Simulation summary

formula	space group	functional	theoretical electronic band gap [eV]	experimental value
MgMnCl6	R3	HSE	2.31	-
Zr3SiO8	I-42m	r²SCAN	4.53	-
YAB (YAl3(BO3)4)	R32	DD-r2SCANH with spin-orbit coupling	9.32	optical gap = 7.5 eV (ultraviolet transmission cutoff)
KCrTe3	Cmcm	HSE	0.00	-
MgZnSbN3	Cm	HSE	1.47	-
AgAuF4	I4/mcm	DD-r2SCANH with spin-orbit coupling	3.54	-
CsBaOs4P4	P4/mmm	r²SCAN	0.00	-
Sc2O2S	P6_3/mmc	HSE	3.18	-